Calculated properties

Li₂TaNbO₆ (R-3), -1.5% isotropic strain within the (0001) plane; DFT-PBEsol; volume: 10.4 Å³/atom
1T-PtSe₂, -4.5% isotropic strain within the (0001) plane; rev-vdW-DF2 (remark: doubtful: it relaxed to a cell whose proportions differ from the given one's by over 8%); volume: 21.5 Å³/atom; vs experiment: unstrained PtSe2 (P-3m1): volume 20.18 Å³/atom (diffraction)